Computed values

Within PET-OMat-S (machine-learned potential), In2Al3PSb4 (R3m) is found to have a lowest Γ-point phonon frequency excluding acoustic modes (imaginary reported as negative) of 27.83 cm⁻¹. Within r²SCAN, InGa3O6 (Cm) (at 6 GPa) is found to have a theoretical E<sub>g</sub>^dir of 2.679 eV. In experiments on In0.5Ga1.5O3 (alloy, monoclinic beta-Ga2O3 type (dominant), C2/m), the band gap is 4.55 eV (film).